DFT results

Compound  Space group  Case  Functional  Remark  Result  observed
SrHfCu10  P6/mmm  -1.5% biaxial strain in the (10-10) plane  DFT (PBEsol)  -  total energy per atom referenced to zero strain 5.024 meV/atom  -
Pb2SiC  Cm  -  DFT (r2SCAN)  -  density 7.967 g cm⁻³; nearest-neighbor distance averaged over all atoms 2.205 angstrom; unit cell dimension a 11.76 angstrom; b 3.674 angstrom; cell length c 8.962 angstrom; conventional-cell β 101.8 degrees  -
Y2AlN3  R3  -  DFT (PBEsol)  -  electron band mass 0.31 m_e  -
rhombohedral sodium niobate  R3c  uniaxial strain ε = +0.75% along [0001]  vdW-DF2  -  calculated E_gap 2.76 eV  unstrained NaNbO3 (Pbcm): band gap = 3.4 eV (photoconductivity)
β-gallium selenide  P63/mmc  -  GW (G₀W₀@PBEsol)  -  calculated lowest direct band-gap energy E_dir 1.731 eV  smallest direct gap = 1.97 eV (powder, diffuse reflectance)
NbWV2Si4  Pmm2  -  DFT (PBE)  doubtful: it includes the strain energy of another functional's geometry  formation energy per atom -0.23 eV per atom  -
RbAuSe  Cmcm  +3% biaxial strain in the (001) plane  DFT (PBEsol)  -  total energy per atom referenced to zero strain 4.246 meV/atom; half-trace of the in-plane stress tensor (compression negative) 0.683 GPa  -
HgZnS2  R3m  biaxial ε∥ = -0.8%, (11-20) plane  DFT (PBEsol)  -  volume 22.0 A^3/atom  -